With PBEsol+D3(BJ), we obtain for RbCu2I3 (Pnma, No. 62) a calculated smallest valence-to-conduction band gap at the same k-point of 1.918 eV.
With DFT-HSE06, we obtain for cristobalite-type GeO2 (P41212, No. 92) a V/N of 15.6 Å³/atom. When GeO2 (P42/mnm) is measured, the volume is 9.26 Å³/atom (diffraction).
With DFT-PBEsol, we obtain for a neutral Sc antisite on the Au site in Sc2PdAu (P4/mmm, No. 123) (supercell size: 32 atoms, reference: pure elements) an E_f of 1.98 eV.
With LC-ωPBE, we obtain for Cu substituting for Mg (site 2 of 2) in MgTiSiO5 (P1) (1 in 4) (remark: doubtful) a calculated max. energy gap near EF of 9.151 eV.